First-principles data

epsilon-Ti2N (P4_2/mnm)
functional: PET-OMat-S (machine-learned potential)
atomic volume: 12.4 Å³ per atom
measured: volume = 12.37 Å³/atom (diffraction)

Ta2WGeSi5 (C2)
functional: PET-OMat-S (machine-learned potential)
atomic volume: 14.6 Å³ per atom